TiCoGe$_{2}$Si$_{2}$ (R3m, #160) was studied in PBE, where its N(E) within ~0.4 eV of E$_{F}$ equals 0.398 states/eV per atom.
FeCoNi (P3m1, #156) was studied in PBEsol, where its N(E) within ~0.4 eV of E$_{F}$ equals 1.232 states/eV per atom, its near-E$_{F}$ spin polarization equals -46.16 % and its largest atomic spin magnetic moment equals 2.387 Bohr magnetons.
bismuth-I (0001) (film 3.9 angstroms in thickness) was studied in r²SCAN, where its valence band maximum below the vacuum level equals 4.83 eV.
Within LDA, CdZnPF (P$\bar{6}$m2, #187) is found to have a volume per atom of 17.5 Å³ per atom.
Within LDA, a neutral Sc monovacancy ($\mathrm{V_{Sc}}$) (site 1 of 2) in Y$_{2}$Sc$_{2}$InN$_{5}$ (R3m, #160) (periodic cell with 30 atoms) (remark: doubtful: the moment doesn't fit the electron count, so bands are partly filled on this k-mesh) is found to have a M$_{tot}$ per cell of 2.113 Bohr magnetons and a largest atomic spin magnetic moment of 0.319 Bohr magnetons.
Within PBE, Pb$_{2}$Si$_{3}$Ge$_{5}$ (I$\bar{4}$m2, #119) is found to have a N(E) within ~0.4 eV of E$_{F}$ of 0.104 states/eV per atom.
A (001) film of NiGe (about 9 Å thick) was studied in PBE, where its lattice parameter along the a axis equals 3.480 angstrom, its unit-cell edge length b equals 5.392 angstrom, its average nearest-neighbour interatomic distance equals 2.364 angstrom and its out-of-plane distance between the outermost atoms equals 7.674 angstrom.
Pb at the In position ($\mathrm{Pb_{In}}$) in InGa$_{2}$P$_{3}$ (I$\bar{4}$m2, #119) (on 1 of 5 sublattice sites) was studied in HSE06, where its calculated widest band gap in the vicinity of the Fermi level equals 1.086 eV, its calculated occupied-unoccupied gap equals 0.350 eV, its M$_{tot}$ per cell equals 1 Bohr magnetons and its largest atomic spin magnetic moment equals 0.101 Bohr magnetons.
Fe substituting for Al (next to 1 Al and 3 S) in Al2SeS (P-6m2) (1 in 16) was studied in PBE+D3(BJ), where its substitution energy E$_{sub}$ equals 2.14 eV.
Within PBEsol, a neutral Cu-on-W antisite (6-fold site) in CuGaW2O8 (P2) (24-atom cell) is found to have a M$_{tot}$ per cell of 0.971 Bohr magnetons and a largest atomic spin magnetic moment of 0.712 Bohr magnetons.
Zn at the Al position ($\mathrm{Zn_{Al}}$) in Ni$_{2}$AlAs (Pmn2$_{1}$, #31) (-0.8% biaxial strain in the (001) plane (indexed on the ordered cell), 25% Zn doping) was studied in LDA, where its N(E) within ~0.4 eV of E$_{F}$ equals 0.381 states/eV per atom.
Within HSE06, hexagonal cadmium telluride (10$\bar{1}$0) (film 16.2 angstroms in thickness) is found to have a calculated lowest direct bandgap of 1.852 eV. As measured, CdTe (wurtzite, P63mc) has a band gap of 1.53 eV (nanostructure, micro-photoluminescence).